HSEsol run on Si₃C [R3̄m] finished: mean density of states in a window of roughly ±0.2 eV centred on EF = 0.105 states/eV per atom
LAK run on WCo₃In₂ [P4/mmm] finished: mean density of states in a window of roughly ±0.2 eV centred on EF = 0.828 states/eV per atom
SCAN run on IrO₂ [P4₂/mnm] finished: mean density of states in a window of roughly ±0.2 eV centred on EF = 0.472 states/eV per atom
r²SCAN-L run on Sc₄PAs₃ [Cmmm], +3% strain along the [010] axis, no transverse cell relaxation finished: mean density of states in a window of roughly ±0.2 eV centred on EF = 0.109 states/eV per atom
vdW-DF2 run on HfPdNi2Ge2 [P4mm], +3% biaxial strain in the (001) plane finished: mean density of states in a window of roughly ±0.2 eV centred on EF = 0.898 states/eV per atom
WC run on FeB [Cmcm], biaxial ε∥ = +2.4%, (001) plane finished: mean density of states in a window of roughly ±0.2 eV centred on EF = 0.707 states/eV per atom, avg. Fermi velocity vF = 3.018 10⁵ m/s, spin polarisation in the vicinity of the Fermi level = -45.63 %, maximum local spin moment = 1.652 μ_B [lab value: unstrained FeB (Pnma): ordered moment = 1.1 μB (for Fe, 4 K, magnetisation)]
r²SCAN run on ZrTi3Si4 [Cm], +1% uniaxial strain along [100] finished: mean density of states in a window of roughly ±0.2 eV centred on EF = 0.355 states/eV per atom, strain energy Es = 0.797 meV per atom, σ_uniaxial (tensile > 0) = 1.681 GPa
rev-vdW-DF2 run on Hf₂S [P6₃/mmc], biaxial ε∥ = +1.5%, (0001) plane finished: mean density of states in a window of roughly ±0.2 eV centred on EF = 0.415 states/eV per atom, strain energy Es = 5.618 meV per atom, mean biaxial stress (tension positive) = 3.259 GPa
GGA-PBEsol run on YTiNi₄Ga₂ [P6̄m2], lattice parameters set to YScNi₄Ga₂ values finished: mean density of states in a window of roughly ±0.2 eV centred on EF = 0.756 states/eV per atom
WC run on A15 V3Si [Pm-3n] finished: mean density of states in a window of roughly ±0.2 eV centred on EF = 1.557 states/eV per atom
LDA+SOC run on Cu3AuZn4 [P4/mmm] finished: mean density of states in a window of roughly ±0.2 eV centred on EF = 0.253 states/eV per atom
HSE run on W₃Co [Pm3̄n], lattice parameters set to V₃Co values finished: mean density of states in a window of roughly ±0.2 eV centred on EF = 0.479 states/eV per atom, spin polarisation in the vicinity of the Fermi level = -27.50 %, maximum local spin moment = 1.760 μ_B